Computed values

In substituting for Sn (site 2 of 4) in La3Sn7 (space group Cmmm) (14.3% In) was studied in DFT-PBE, where its density of states within about 0.4 eV of the Fermi level equals 0.570 states/eV per atom.

Within DFT-PBEsol, FePtNi (space group P3m1) is found to have a density of states within about 0.4 eV of the Fermi level of 0.968 states/eV per atom, a spin polarisation near the Fermi level of -49.47 % and a largest spin moment on one atom of 2.775 μB.

MgCo6Si5Ge (space group P-6m2) was studied in DFT (LDA), where its density of states within about 0.4 eV of the Fermi level equals 0.498 states/eV per atom.

The point defect Ta_Re in cubic rhenium trioxide (space group Pm-3m, #221) (1 out of 8) was studied in DFT-PBEsol (remark: doubtful: the k-mesh, or the interpolation on it, may be too coarse), where its density of states within about 0.4 eV of the Fermi level equals 0.222 states/eV per atom.

orthorhombic TiTa2NbO8 (space group Imm2, #44) was studied in DFT-r2SCAN, where its density of states within about 0.4 eV of the Fermi level equals 0.374 states/eV per atom and its spin polarisation near the Fermi level equals 35.41 %.

Within DFT-PBE, CeLaH4 (space group R-3m) (remark: doubtful) is found to have a density of states within about 0.4 eV of the Fermi level of 1.148 states/eV per atom and a spin polarisation near the Fermi level of 61.17 %.

The point defect v_Ta× (11-fold site) in orthorhombic Ta5Ge3 (space group Fmmm, #69) (32-site supercell) was studied in DFT-r2SCAN (remark: doubtful: the average over energy may be far from the value at the Fermi level itself, and can even change the other way), where its density of states within about 0.4 eV of the Fermi level equals 0.332 states/eV per atom.

Within SCAN, As substituting for P (site 1 of 2) in Sn4P3 (space group R-3m) (1 in 12) (remark: doubtful) is found to have a density of states within about 0.4 eV of the Fermi level of 0.293 states/eV per atom.

Within DFT-r2SCAN, the point defect In_Al× (next to 3 N and 1 P) in trigonal ordered In1.5Al1.5N2P (space group P3m1, #156) (36-site supercell) is found to have a density of states within about 0.4 eV of the Fermi level of 0.073 states/eV per atom.

The point defect Ni_Co in trigonal Co2Cu (space group P-3m1, #164) (1 out of 18) was studied in DFT-PBEsol, where its density of states within about 0.4 eV of the Fermi level equals 0.838 states/eV per atom, its spin polarisation near the Fermi level equals -59.06 %, its net spin moment of the cell equals 28.12 μB and its largest spin moment on one atom equals 1.681 μB.

tetragonal palladium silicide (space group I4/mmm, #139) (biaxially strained by +1.5% in the (001) plane) was studied in DFT-PBEsol, where its density of states within about 0.4 eV of the Fermi level equals 0.419 states/eV per atom.

The point defect v_Cd× in tetragonal YPtCd (space group I4mm, #107) (27-site supercell) was studied in DFT (LDA), where its density of states within about 0.4 eV of the Fermi level equals 0.401 states/eV per atom.

Within PW91, AgLi5AlSn (space group R3m) is found to have a density of states within about 0.4 eV of the Fermi level of 0.322 states/eV per atom.

Within revPBE, the point defect Zn_Ga (site 2 of 4) in orthorhombic Ca3Ga8 (space group Immm, #71) (doped with 12.5% zinc) is found to have a density of states within about 0.4 eV of the Fermi level of 0.341 states/eV per atom.

The point defect H_i× in orthorhombic ScTaB4 (space group Pmmm, #47) (24-site supercell) was studied in optB88-vdW, where its density of states within about 0.4 eV of the Fermi level equals 0.141 states/eV per atom.

Within DFT-PBEsol, trigonal GeSiCSn (space group P3m1, #156) (at a (0001) biaxial strain of -3%, indices referred to the ordered structure's axes) is found to have a density of states within about 0.4 eV of the Fermi level of 0.128 states/eV per atom.

TiMoS2Se2 (space group P-6m2) was studied in optB88-vdW, where its density of states within about 0.4 eV of the Fermi level equals 0.340 states/eV per atom.

Within DFT-PBEsol, pyrite-type palladium diselenide is found to have a density of states within about 0.4 eV of the Fermi level of 0.555 states/eV per atom.

hexagonal TaMoTe4 (space group P-6m2, #187) was studied in vdW-DF-C09, where its density of states within about 0.4 eV of the Fermi level equals 0.434 states/eV per atom.

The point defect v_Pd× in monoclinic PdNi3Ge2Si2 (space group Pm, #6) (32-site supercell) was studied in DFT-PBEsol, where its density of states within about 0.4 eV of the Fermi level equals 0.314 states/eV per atom.

SnGe4 (space group I-4m2) was studied in DFT-PBE, where its density of states within about 0.4 eV of the Fermi level equals 0.092 states/eV per atom.

Within DFT-r2SCAN, the point defect Pt_Pd× in L10 PdPt (32-site supercell) (remark: doubtful) is found to have a density of states within about 0.4 eV of the Fermi level of 1.469 states/eV per atom.

Within DFT-PBEsol, Li3Mg3Hg2 (space group P-6m2) (remark: doubtful) is found to have a density of states within about 0.4 eV of the Fermi level of 0.338 states/eV per atom.

trigonal Cu2Al3 (space group P-3m1, #164) was studied in r2SCAN+D3(BJ), where its density of states within about 0.4 eV of the Fermi level equals 0.222 states/eV per atom.

Within DFT-PBE, the point defect Se_i× in trigonal TaMoSe3Te (space group P3m1, #156) (24-site supercell) (remark: doubtful: the cells may differ in a second way, such as a distortion that only some of them made, so their differences needn't come from the stated change) is found to have a density of states within about 0.4 eV of the Fermi level of 0.341 states/eV per atom.

Within vdW-DF-cx, orthorhombic Mo3ReS8 (space group Pmm2, #25) is found to have a density of states within about 0.4 eV of the Fermi level of 0.238 states/eV per atom.

tetragonal Ba2CaReS6 (space group I4/m, #87) was studied in DFT-PBEsol (remark: doubtful: the average over energy may be far from the value at the Fermi level itself, and can even change the other way), where its density of states within about 0.4 eV of the Fermi level equals 0.507 states/eV per atom.

In the lab, MnPtSb (F-43m) shows an ordered moment of 4.02 μB (for Mn, XMCD sum rules). C1b MnPtSb was studied in DFT-PBEsol, where its density of states within about 0.4 eV of the Fermi level equals 0.320 states/eV per atom, its spin polarisation near the Fermi level equals 58.73 % and its largest spin moment on one atom equals 3.938 μB.

Within DFT-PBEsol, Al substituting for Ge (next to 1 Ge and 3 Si) in SnGe2Si5 (space group P3m1) (1 in 8) is found to have a density of states within about 0.4 eV of the Fermi level of 0.102 states/eV per atom.

Within DFT-PBEsol, the point defect Pb_Cd (next to 8 Cd and 2 Sb) in tetragonal Cd6SnSb (space group P4/mmm, #123) (doped with 4.17% lead) is found to have a density of states within about 0.4 eV of the Fermi level of 0.335 states/eV per atom.

Within TPSS, hexagonal strontium digallide (space group P6/mmm, #191) is found to have a density of states within about 0.4 eV of the Fermi level of 0.427 states/eV per atom.

C54 TiGe2 (space group Fddd) was studied in DFT-r2SCAN, where its density of states within about 0.4 eV of the Fermi level equals 0.352 states/eV per atom.